Simulation summary

* trigonal Ca2BaTe3 (space group P-3m1, #164): r2SCAN volume 36 Å³ per atom
* rhombohedral CSi13 (space group R3m, #160): PET-OMat-S (machine-learned potential) bulk modulus 91 GPa
* trigonal Cu2Zn3 (space group P-3m1, #164), in the Cu2Al3 lattice: rSCAN density of states within about 0.2 eV of the Fermi level 0.342 states/eV per atom
* cubic Zr3VO (space group Pm-3m, #221): r2SCAN (remark: without LO-TO splitting) top optical phonon 524 cm⁻¹
* ScGa3InN5 (space group Imm2): HSE06 theoretical band gap 2.0 eV
* Ba2SrRuO6 (space group I4/m), -1.5% biaxial strain in the (001) plane, other dimensions held: HSE06 (remark: not the ground state) net moment 0.2 μB per atom
* rhombohedral ditungsten nitride (space group R-3m, #166), 8 GPa: HISS+SOC volume 12 Å³ per atom
* hexagonal Y2Cu2GeSn (space group P-6m2, #187): PBEsol (remark: without LO-TO splitting) top optical phonon 244 cm⁻¹
* Mg3Zn3S4Se2 (space group P4mm): PBEsol (remark: without LO-TO splitting) top optical phonon 338 cm⁻¹
* monoclinic Cu3In2ScO6 (space group C2/m, #12), in the Cu3In2AlO6 lattice: HSE06 theoretical smallest direct gap 2.698 eV
* half-Heusler TaPtGa: PBEsol (remark: doubtful) mean electronic relative permittivity 20.64, mean lattice thermal conductivity at 300 K 29.04 W/(m K), mean lattice thermal conductivity at 300 K with a single isotope of each element 29.50 W/(m K), long-wavelength refractive index (mean over directions) 4.544
* tetragonal strontium disulfide (space group I4/mcm, #140): r2SCAN lattice constant a 6.128 Å, lattice constant c 7.683 Å, density 3.493 g/cm³, mean distance to the nearest neighbour 2.437 Å, shortest distance from Sr to its first shell of neighbours 3.103 Å, longest distance from Sr to its first shell of neighbours 3.103 Å [experimental value: a = 6.095, c = 7.616 Å (cell quoted from ICSD entry 642)]
* Ca2MgS3 (space group P-3m1): SevenNet-0 (machine-learned potential) energy of formation -1.9 eV per atom
* tetragonal TaWGeSi3 (space group P4mm, #99): PET-OMAD-S (machine-learned potential) energy of formation -0.4 eV per atom
* tetragonal TaMoVCrC2 (space group P4mm, #99), under uniaxial strain of +1% in the [110] direction: HSE06 lowest optical phonon at the zone centre (negative if imaginary) 149.4 cm⁻¹
* triclinic Te2O2I7Br (space group P1, #1): rVV10 energy of formation -0.6 eV per atom
* triclinic HfZr2Se3S3 (space group P1, #1): PET-OMat-S+D3(BJ) (machine-learned potential) bulk modulus 41 GPa
* trigonal B5AlN4As2 (space group P3m1, #156): WC (remark: doubtful: it includes the strain energy of another functional's geometry) energy of formation -0.4 eV per atom
* LuMoO4Cl (space group P-1): B3LYP theoretical smallest direct gap 4.754 eV
* trigonal Fr2ZnCdI6 (space group P-3m1, #164): PBEsol elastic constant C44 -0.78 GPa
* tetragonal ScGe2NbO8 (space group I-4m2, #119), in the YGe2NbO8 lattice: r2SCAN mean distance to the nearest neighbour 1.827 Å, mean distance from the Sc site to its 8 nearest neighbours 2.264 Å
* orthorhombic ScNb2B4 (space group Immm, #71): PBEsol volume 11 Å³ per atom
* tetragonal LiZnAsO4 (space group I-4, #82), in the LiZnPO4 lattice: r2SCANh theoretical band gap 4.9 eV
* tetragonal Sn2PbSi (space group I-42d, #122), under uniaxial strain of +1% in the [110] direction: PBEsol density of states within about 0.2 eV of the Fermi level 0.085 states/eV per atom, energy relative to the unstrained cell 0.600 meV/atom, uniaxial stress, positive in tension 0.606 GPa
* trigonal Cu2TiAs2 (space group P-3m1, #164), in the Cu2HfAs2 lattice: HSE06 density of states within about 0.2 eV of the Fermi level 0.176 states/eV per atom
* tetragonal W4Ag (space group I4/mmm, #139): LDA (remark: doubtful: it includes the strain energy of another functional's geometry) energy of formation 0.5 eV per atom
* orthorhombic Cs3AgO2 (space group Ibam, #72): r2SCAN+D3(BJ) mean electron mass 0.70 electron masses
* orthorhombic barium cuprate (space group Cmmm, #65): r2SCAN lattice constant a 5.608 Å, lattice constant b 5.611 Å, lattice constant c 3.831 Å, density 6.416 g/cm³, mean distance to the nearest neighbour 2.177 Å, mean distance from Cu to its 4 nearest neighbours 1.983 Å
* Al3PAs2 (space group Imm2), -3% biaxial strain in the (001) plane: PBEsol energy relative to the unstrained cell 15.10 meV/atom, mean in-plane stress, positive in tension -3.748 GPa
* rhombohedral MgB2GeO6 (space group R-3, #148): SevenNet-0 (machine-learned potential) volume 9 Å³ per atom
* monoclinic ZrSnBr8 (space group P2, #3): r2SCAN+D3(BJ)-ATM static permittivity 7
* orthorhombic HfZr3C2N2 (space group Cmmm, #65): PBEsol density of states within about 0.2 eV of the Fermi level 0.255 states/eV per atom, shear modulus (Hill average) 186.4 GPa, Young's modulus (Hill average) 450.6 GPa, Poisson's ratio (Hill average) 0.209, longitudinal speed of sound in a polycrystal 7.663 km/s, transverse speed of sound in a polycrystal 4.650 km/s